Computed values

formula	space group	system	expt.	theory	remark	result
O3-NaRhO2	-	+0.75% biaxial strain in the (0001) plane	-	PBEsol	without LO-TO splitting	highest optical phonon frequency at Γ 509 cm⁻¹
wurtzite magnesium telluride	-	+1.6% biaxial strain in the (11-20) plane	-	LDA	-	average in-plane stress (tensile positive) 0.823 GPa
PtCdSb3	I4mm	-	-	PET-OMat-S (machine-learned potential)	doubtful: it includes the strain energy of another functional's geometry	E_f 0.06 eV/atom
Ga2Al3BN6	P3m1	-	-	PBE	-	E_f -0.87 eV/atom
fcc cobalt	-	-	Co (cubic close-packed (fcc), nanocrystalline, Fm-3m): ordered moment = 1.8 μB (film, 21.6 nm, for Co, 300 K, SQUID magnetometry)	WC	-	DOS within ~0.2 eV of EF 1.191 states/eV per atom; Fermi velocity averaged over the Fermi surface 3.674 10⁵ m/s; DOS spin polarization near EF -73.52 %; largest single-site spin moment (m_max) 1.678 μB
Ta2O5 (tantalum pentoxide)	Pmmn	-0.5% uniaxial strain along [001]	-	PBEsol	-	electron effective mass m* 0.41 m₀
AuCuAl2O4	P-6m2	-	-	SevenNet-l3i5 (machine-learned potential)	-	c44 31.76 GPa; VRH Poisson's ratio 0.330; longitudinal wave speed cL in a polycrystal 5.982 km s⁻¹; aggregate shear-wave velocity VS 3.016 km s⁻¹; Debye temperature (elastic) 454.3 K
GeSi3O8	P2/m	-	-	r2SCAN	-	calculated Eg^dir 4.296 eV
CdZnS2	P3m1	-	-	r2SCAN	-	calculated bandgap 1.87 eV
SrPbSn2O6	P4/mmm	-	-	r2SCAN	-	bulk modulus B0 169 GPa
Sr3P4	Fdd2	-	volume = 25.90 Å³/atom (diffraction)	PET-OMAD-S (machine-learned potential)	-	atomic volume 25.0 Å³/atom
Cd4HfSnO8	P2/m	+1% biaxial strain in the (010) plane	-	PBE	-	atomic volume 13.5 Å³/atom
CoIrAl2	P4/mmm	-	-	optB86b-vdW	-	DOS within ~0.2 eV of EF 0.320 states/eV per atom; Fermi velocity averaged over the Fermi surface 3.895 10⁵ m/s; DOS spin polarization near EF 19.29 %; largest single-site spin moment (m_max) 0.276 μB
Fe2SeTe	P-6m2	-	-	PBEsol	-	unit cell dimension a 3.880 angstrom; volumetric mass density 8.213 g/cm3; avg. NN distance rNN 2.454 angstrom
beta-Si3N4	P63/m	+3% biaxial strain in the (11-20) plane	-	PBE+D3	-	harmonic mean of the directional hole effective masses 1.021 m₀
TaMnPtAl	F-43m	-	-	WC	-	DOS within ~0.2 eV of EF 0.788 states/eV per atom; Fermi velocity averaged over the Fermi surface 2.517 10⁵ m/s; DOS spin polarization near EF 36.01 %; largest single-site spin moment (m_max) 0.584 μB
TeMoO6	P4/mmm	-	-	PBE	-	volumetric mass density 4.790 g/cm3; avg. NN distance rNN 1.901 angstrom; unit cell dimension a 5.390 angstrom; unit-cell edge length c 3.812 angstrom; avg. NN distance at the Te site (6 neighbors) 1.911 angstrom
GeSb2Se4	R3m	-	-	PET-OMAD-S (machine-learned potential)	doubtful: it includes the strain energy of another functional's geometry	ΔE relative to I-4m2 -76.34 meV atom⁻¹
Ti2S2SeTe	-	two-dimensional crystal	-	PBE	-	avg. NN distance rNN 2.501 angstrom; vertical distance between the top and bottom atoms 3.234 angstrom; unit cell dimension a 3.503 angstrom; unit cell dimension b 6.128 angstrom; avg. NN distance at the Ti site (6 neighbors) 2.553 angstrom
Ge7Sn	Amm2	-	-	MACE-MPA-0 (machine-learned potential)	-	E_f 0.03 eV/atom
Mn2SSe	P-6m2	at 20 GPa	-	PBE	-	calculated bandgap 0.00 eV
AgNi2Al	P3m1	-1.2% biaxial strain in the (10-10) plane	-	EAM (force field)	-	ΔE vs. the undeformed cell 2.092 meV atom⁻¹; average in-plane stress (tensile positive) -1.998 GPa
NaCd	Pmmn	-1.2% uniaxial strain along [100]	-	PBEsol	-	DOS within ~0.2 eV of EF 0.383 states/eV per atom; ΔE vs. the undeformed cell 0.944 meV atom⁻¹; stress along the uniaxial loading direction (positive for tension) -0.579 GPa
Sn2GeC	P-4m2	-1% biaxial strain in the (001) plane	-	r2SCAN	-	lattice strain perpendicular to the (001) planes 0.864 %